First-principles data

Calculations on iron carbide (Fe3C) (Pnma) with GGA-PBE yield a density of states within about 0.4 eV of the Fermi level of 0.928 states/eV per atom, a spin polarisation near the Fermi level of -7.20 % and a largest spin moment on one atom of 1.858 μB. With r²SCAN, we obtain for the (11-20) surface of InGa2AlSb4 (R3m) (6.6 Å film) an electron affinity of 4.6 eV. With HSE, we obtain for a sheet of BN (Fmm2) (4 layers) an ionization potential of 6.5 eV. Calculations on a NiPd(11-20) slab (R-3m) (8.0 Å thick film) with LDA yield a work function of 4.8 eV. Calculations on Zn substituting for Ga (site 2 of 2) in Ga3Al2As5 (Cm) (1 in 9) with WC (remark: doubtful: it includes the strain energy of another functional's geometry) yield a substitution energy of 0.9 eV. Calculations on AlB3N4 (P-6m2) with rVV10 yield a volume of 11 Å³/atom. With HSE06@PBE, we obtain for β-gallium(III) oxide a calculated widest gap near the Fermi level of 4.093 eV and a calculated gap between filled and empty levels of 4.093 eV. In experiments on it, the band gap is 4.8 eV (β, 298 K). With GGA-PBE, we obtain for a sheet of Sn2Ge2H a work function of 4.5 eV. Calculations on neutral Mg on the Au site in AuAg3Mg4 (Im-3m) (64-atom supercell, referenced to the pure elements) with MACE-MPA-0 (machine-learned potential) yield a formation energy of 1.2 eV. Calculations on an Au2LaSi2(1 0 0) slab (I4/mmm) (4.4 Å thick film) with PW91 (remark: doubtful) yield a density of states within about 0.2 eV of the Fermi level of 0.400 states/eV per atom. Calculations on W on the Hf site in C15 Zn2Hf (Fd-3m) (1 out of 8) with GGA-PBEsol yield a density of states within about 0.4 eV of the Fermi level of 0.845 states/eV per atom. With GGA-PBE, we obtain for the (100) surface of WCrSi4 (Cmmm) (4.5 Å film) (remark: doubtful) a mean distance to the nearest neighbour of 2.443 Å, a distance between the film's outermost nuclei of 2.393 Å and a shortest distance between two atoms of 2.420 Å. With revPBE, we obtain for an Al2V3TiC2(11-20) slab (P3m1) (7.3 Å thick film) (remark: doubtful: it includes the strain energy of another functional's geometry) a surface energy of 2.7 J/m2. With SevenNet-0 (machine-learned potential), we obtain for GaCuSeS (P4/mmm) an energy of mixing from CuGaSe2 and CuGaS2 in the P4/mmm structure of -4.871 meV/atom. Calculations on the (110) surface of TiTaSi4 (C2/m) (6.8 Å film) with GGA-PBEsol yield a work function of 3.7 eV. Calculations on a neutral Si-site vacancy (next to 1 Ge and 3 Si) in ordered Ge0.25Si0.75 (P3m1) (72-atom supercell) with r²SCAN yield a mean outward shift of the defect site's first shell of neighbours of -0.109 Å and a largest shift of a host atom of 0.247 Å. Calculations on Zn substituting for Al in AgAlSSe (R3m) (under +3% of biaxial strain in the (0001) plane (on the ordered crystal's own axes), 14.3% Zn) with GGA-PBE yield a calculated gap between filled and empty levels of 0.000 eV. Calculations on SnHfO4 (C2/m) with MACE-MPA-0 (machine-learned potential) yield a formation energy of -2.7 eV/atom. With GGA-PBE, we obtain for CdZnSb3I (Cc) (remark: doubtful) a hole mass (harmonic mean over directions) of 0.595 m_e. Calculations on Ti2ZrHfO8 (C222) with GGA-PBE (remark: doubtful: the cell and its end members may not have kept one structure) yield an energy of mixing from HfTiO4 and ZrTiO4 in the I-4m2 structure of 0.598 meV/atom. Calculations on a HfScSi(10-10) slab (P6_3/mmc) (16.1 Å thick film) with PET-OMat-S (machine-learned potential) yield a surface energy of 1.5 J/m2. With GGA-PBEsol, we obtain for NbTaC (P3m1) a lattice constant a of 3.103 Å and a lattice constant c of 4.936 Å. Calculations on a (1 1 1) slab of cesium hexabromoselenate (Cs2SeBr6) (Fm-3m) (18.5 Å thick film) with HSE06@PBE yield an electron affinity of 4.0 eV. Calculations on a marcasite-type osmium diphosphide(0 1 0) slab (5.9 Å thick film) with GGA-PBEsol yield an electron affinity of 5.0 eV. Calculations on Sn2Zr3Ta3 (Pmm2) with PET-MAD-S 1.6 (machine-learned potential) yield a bulk modulus of 124 GPa. Calculations on an ordered Hf0.5Ti0.5O2(0 0 1) slab (C2/m) (14.4 Å thick film) with GGA-PBEsol yield a mean distance to the nearest neighbour of 1.919 Å, a distance between the film's outermost nuclei of 14.41 Å and a shortest distance between two atoms of 1.817 Å. Calculations on a wurtzite zinc oxide(10-10) slab (8.4 Å thick film) with PW91 yield an electron affinity of 4.7 eV. When it is measured, the electron affinity is 4.6 eV ((10-10) face). With PBE+D4, we obtain for a neutral Si vacancy (site 2 of 3) in SrSi2 (Pnma) (24-atom cell, Si-rich) (remark: doubtful: it includes the strain energy of another functional's geometry) a formation energy of 1.2 eV. With GGA-PBEsol, we obtain for Hg4TeSO8 (P2) (remark: doubtful: it includes the strain energy of another functional's geometry) a formation energy of -0.8 eV/atom. Calculations on the (010) surface of CaHfSi2 (Amm2) (4.0 Å film) with rVV10 yield a work function of 3.9 eV. With GGA-PBE, we obtain for a neutral S vacancy in GeS2 (I-42d) (24-atom cell) a calculated widest gap near the Fermi level of 1.624 eV and a calculated gap between filled and empty levels of 1.624 eV. Measurements on undoped GeS2 (amorphous) find an optical gap of 3.07 eV. With LDA, we obtain for a nanosheet of VHfS4 (P2/m) (1-layer slab) a work function of 6.0 eV.